Simulation summary

| Compound | Symmetry | Case | Functional | Remark | Result | experimental value |
|---|---|---|---|---|---|---|
| HgZnPt$_2$Hf$_2$ | C2/m | (001) in-plane biaxial strain of +1.6%, no out-of-plane cell relaxation | optB86b-vdW | - | density of states within about 0.2 eV of the Fermi level 0.416 states/eV per atom | - |
| Ga$_6$N$_2$P$_3$As | P3m1 | - | HISS | - | computed band gap 0.00 eV | - |
| Cs2SrZnBi2 | P-4m2 | - | PBEsol | - | elastic constant C33 23.73 GPa; elastic constant C44 3.71 GPa; Poisson's ratio (Hill average) 0.322; longitudinal speed of sound in a polycrystal 2.128 km/s; transverse speed of sound in a polycrystal 1.089 km/s; elastic Debye temperature 105.8 K | - |
| Al$_3$NiCoRu | P4mm | -2% isotropic strain within the (110) plane | r2SCAN | - | density of states within about 0.2 eV of the Fermi level 0.338 states/eV per atom; energy relative to the unstrained cell 13.80 meV/atom; mean in-plane stress, positive in tension -9.509 GPa | - |
| Al$_3$NP$_2$ | Imm2 | pressure: 5 GPa | PBEsol | - | volume 15.8 Å³ per atom | - |
| PtRb$_2$S$_2$ | Immm | - | WC | - | computed band gap 1.08 eV | - |
| CrCuO$_2$ | Cmcm | - | AM05+U | - | largest spin moment on one atom 2.948 μB | CrCuO2 (R-3m): ordered moment 2.8 μB (single crystal, for Cr, 5 K, neutron diffraction) |
| MgTaNi2 | P4/mmm | - | PBEsol | - | lowest optical phonon at the zone centre (negative if imaginary) 145.5 cm⁻¹; resistivity from phonons at 300 K (in the basal plane) 17.23 μΩ cm; resistivity from phonons at 300 K (along c) 16.43 μΩ cm; electron-phonon coupling constant λ 0.311; electrons' mean free path at 300 K 9.308 nm | - |
| Sc3Zn2Ga | P-3m1 | +1.6% biaxial strain in the (0001) plane | v2-sregTM | - | density of states within about 0.2 eV of the Fermi level 0.757 states/eV per atom | - |
| SbN$_9$ | R$\bar{3}$ | pressure: 6 GPa | G0W0+BSE | - | refractive index at 589 nm with excitons 2.298 | - |
| PdBr$_4$ | I4$_1$md | - | PBEsol+DMFT | - | largest lasting moment of a d shell in the paramagnet 0.064 μB; largest instantaneous moment of a d shell 0.974 μB; mass enhancement of the quasiparticles 1.019 | - |
| ZnTe | R$\bar{3}$m | - | HSE06+D3(BJ) | - | computed band gap 1.70 eV | ZnTe (F-43m): band gap 2.26 eV (bulk) |
| Cd$_2$La$_3$ | I4/mmm | - | AM05 | - | density of states within about 0.2 eV of the Fermi level 1.201 states/eV per atom | - |
| Sn4Se3S | Cm | - | r2SCAN+rVV10 | - | highest zone-centre vibration of the computed cell 232.2 cm⁻¹; energy of mixing from SnS and SnSe in the P21/m structure 2.55 meV/atom | - |
| MoC | Cmcm | pressure: 4 GPa | HSE06 | without LO-TO splitting | highest zone-center phonon 573 cm⁻¹ | - |
| PtLaGe$_3$ | I4mm | [001] axis strained uniaxially by +3% | MGGAC | - | density of states within about 0.2 eV of the Fermi level 0.237 states/eV per atom | - |
| PtTiZrSe$_6$ | P3m1 | - | PBEsol+DMFT | - | largest lasting moment of a d shell in the paramagnet 0.070 μB; largest instantaneous moment of a d shell 1.454 μB; mass enhancement of the quasiparticles 1.069 | - |
| beta-cristobalite SiO2 | I-42d | +1.6% biaxial strain in the (001) plane | r2SCAN | - | volume 15.4 Å³ per atom | unstrained SiO2 (P3121): volume 12.56 Å³/atom (diffraction) |
| ScInNa$_2$SeS$_3$ | Pm | - | HSE06 | - | computed band gap 2.02 eV | - |
| AgAuPd | I4mm | - | PBEsol | - | elastic constant C13 149.2 GPa; elastic constant C33 193.2 GPa; elastic constant C44 65.94 GPa; Drude plasma energy (mean over directions) 7.034 eV; Drude plasma energy (in the basal plane) 7.232 eV; Drude plasma energy (along c) 6.622 eV | - |
| TcBa$_2$H$_7$ | Cm | - | vdW-DF-cx | - | hole mass (harmonic mean over directions) 4.308 m_e | - |
| CuAuPtTi | I$\bar{4}$m2 | - | MS2 | - | density of states within about 0.2 eV of the Fermi level 0.600 states/eV per atom; mean Fermi velocity 1.801 10⁵ m/s | - |
| TiCu$_4$S$_4$ | I$\bar{4}$2m | - | r2SCAN | - | volume 17.2 Å³ per atom | - |
| B2 MgAu | - | +1.5% isotropic strain within the (001) plane | HSE12+SOC | doubtful: the k-mesh, or the interpolation on it, may be too coarse | volume 17.8 Å³ per atom | unstrained MgAu (Pm-3m): volume 17.31 Å³/atom (diffraction) |
| V$_2$YLaO$_8$ | I$\bar{4}$m2 | - | vdW-DF-cx | - | volume 14.2 Å³ per atom | - |
| NiHf | P21/m | - | r2SCAN | - | lowest optical phonon at the zone centre (negative if imaginary) 93.30 cm⁻¹ | - |
| ZnY$_2$Si$_2$ | Immm | - | HSE06 | - | formation energy -0.71 eV per atom | - |
| GaAlCdSe$_2$Te$_2$ | C2 | - | MACE-MPA-0 (machine-learned potential) | - | shear modulus (Hill average) 17.37 GPa; Young's modulus (Hill average) 44.22 GPa; Poisson's ratio (Hill average) 0.273; longitudinal speed of sound in a polycrystal 3.388 km/s; transverse speed of sound in a polycrystal 1.893 km/s; elastic Debye temperature 200.9 K | - |
| AlKC$_2$O$_6$ | R$\bar{3}$ | - | PBEsol | - | electron effective mass 1.30 electron masses | - |
| NbCo5 | Cmmm | - | PBEsol+DMFT | - | largest lasting moment of a d shell in the paramagnet 0.584 μB; largest instantaneous moment of a d shell 1.738 μB; mass enhancement of the quasiparticles 1.873 | - |
| Si6C4SnGe | Cm | - | optB88-vdW | doubtful: it includes the strain energy of another functional's geometry | formation energy 0.48 eV per atom | - |
| Cu$_4$AgLi$_5$ | Cmmm | [100] axis strained uniaxially by -1.5% | r2SCAN | - | volume 13.6 Å³ per atom | - |